Q: What does DFT-PBEsol give for FeCo2Pd (space group P4mm) ((110) in-plane biaxial strain of +2.4%)?
A: The density of states within about 0.2 eV of the Fermi level is 0.865 states/eV per atom, the mean Fermi velocity is 3.391 10⁵ m/s, the spin polarisation near the Fermi level is -61.02 % and the largest spin moment on one atom is 2.850 μB.

Q: What does GFN1-xTB (tight binding) give for Ag4FCl3 (space group P4/mmm) ((110) in-plane biaxial strain of -0.5%)?
A: The electron effective mass is 0.88 electron masses.

Q: What does DFT-PBE give for Ga2CO (space group R-3m)?
A: The density of states within about 0.2 eV of the Fermi level is 0.140 states/eV per atom.

Q: What does SCAN give for AlWMo2 (space group P2/m) ((100) in-plane biaxial strain of +1.6%)?
A: The theoretical band gap is 0.00 eV.

Q: What does DFT-r2SCAN give for PdNi3Si4 (space group Pm) (remark: doubtful: it includes the strain energy of another functional's geometry)?
A: The formation energy is -0.46 eV per atom.

Task: estimate the rev-vdW-DF2 result for VNbSe2S2 (space group P3m1).
Answer: magnetic moment 0.13 μB per atom

Q: What does PET-MAD-S 1.6+D3(BJ) (machine-learned potential) give for GeC (germanium carbide) (space group P3m1)?
A: The elastic constant C44 is 129.7 GPa, the Poisson's ratio (Hill average) is 0.178, the Vickers hardness (empirical estimate) is 22.76 GPa, the longitudinal speed of sound in a polycrystal is 8.041 km/s, the transverse speed of sound in a polycrystal is 5.031 km/s and the elastic Debye temperature is 724.6 K.

Task: estimate the DFT-PBEsol result for MgMnSeTe (space group Pm) (-1% uniaxial strain along [001]).
Answer: largest spin moment on one atom 4.164 μB, energy relative to the unstrained cell 0.583 meV/atom and uniaxial stress, positive in tension -0.827 GPa

Q: What does DFT (LDA) give for TiN (titanium nitride) (remark: without LO-TO splitting)?
A: The highest zone-center phonon is 553 cm⁻¹.

Q: What does PBE0@PBE give for LiAsNF (space group R3m)?
A: The theoretical smallest direct gap is 4.239 eV.

Task: estimate the rSCAN result for TlGaPAs (space group R3m) (remark: doubtful).
Answer: density of states within about 0.2 eV of the Fermi level 0.031 states/eV per atom

Q: What does PET-MAD-S 1.6+D3(BJ) (machine-learned potential) give for Si6GeC5 (space group P31m) (-3% [11-20] uniaxial strain)?
A: The energy relative to the unstrained cell is 12.47 meV/atom and the uniaxial stress, positive in tension is -11.56 GPa.

Task: estimate the DFT-PBEsol result for TaTiSi4 (space group F222).
Answer: density of states within about 0.2 eV of the Fermi level 0.256 states/eV per atom

Q: What does DFT-PBEsol give for fcc antimony?
A: The volume is 26.0 Å³ per atom.
In experiments on Sb (Fm-3m), the volume is 24.49 Å³/atom (diffraction).

Task: estimate the PBE+U result for Au2VO3 (space group C2/c).
Answer: volume 15.8 Å³ per atom

Task: estimate the DFT-PBE result for HfZr3O8 (space group I-42m) (-0.8% biaxial strain in the (110) plane).
Answer: electron effective mass 0.83 electron masses

Task: estimate the DFT-PBE result for Ga2AlAs3 (space group Imm2) (constrained to the Ga2AlP3 lattice) (remark: without LO-TO splitting).
Answer: highest zone-center phonon 402 cm⁻¹

Task: estimate the DFT-r2SCAN result for HfNb2TiC4 (space group C2/m).
Answer: density of states within about 0.2 eV of the Fermi level 0.309 states/eV per atom

Task: estimate the DFT-PBEsol result for a 2D sheet of WMoSe4 (biaxial strain ε_∥ = +3%).
Answer: energy relative to the unstrained cell 23.30 meV/atom and mean in-plane stress, positive in tension 3.940 N/m

Task: estimate the RPBE result for In3PSb2 (space group I-4m2).
Answer: volume 34.4 Å³ per atom

Task: estimate the MACE-MPA-0 (machine-learned potential) result for Cd7S2Se5 (space group R-3m).
Answer: formation energy -0.49 eV per atom

Q: What does SevenNet-0 (machine-learned potential) give for Ta2NbC3 (space group Immm)?
A: The lowest optical phonon at the zone centre (negative if imaginary) is 64.71 cm⁻¹.

Q: What does DFT-PBEsol give for MgAl2PbO6 (space group P4/mmm) (under 1.5 GPa)?
A: The volume is 10.2 Å³ per atom.

Task: estimate the MACE-MPA-0 (machine-learned potential) result for Fe2O3 (ferric oxide) (space group R-3c).
Answer: volume 10.9 Å³ per atom
When it is measured, the volume is 10.06 Å³/atom (diffraction).

Task: estimate the DFT-PBE result for InSi2VO8 (space group I-4m2).
Answer: electron effective mass 2.17 electron masses

Q: What does DFT-PBE give for InPO4 (indium phosphate) (space group Cmmm)?
A: The lowest optical phonon at the zone centre (negative if imaginary) is -158.9 cm⁻¹.

Task: estimate the DFT-PBE result for aktashite (Cu6Hg3As4S12) (+0.5% [0001] uniaxial strain).
Answer: mean transverse strain -0.127 %

Task: estimate the mBJ result for Pb8S3Se5 (space group Pm) (remark: doubtful).
Answer: electron effective mass 0.21 electron masses

Task: estimate the r2SCAN+rVV10 result for TiZnTe4 (space group P2/m) (remark: doubtful: it includes the strain energy of another functional's geometry).
Answer: formation energy -0.41 eV per atom

Task: estimate the DFT-PBEsol result for h-ScN (space group P63/mmc).
Answer: volume 13.1 Å³ per atom
Measurements on ScN (Fm-3m) find a volume of 11.39 Å³/atom (diffraction).

Task: estimate the DFT-PBE result for HfTaNi (space group Amm2).
Answer: largest spin moment on one atom 0.000 μB

Q: What does DFT-r2SCAN give for TiZr2NbSi8 (space group Pmm2)?
A: The density of states within about 0.4 eV of the Fermi level is 0.318 states/eV per atom.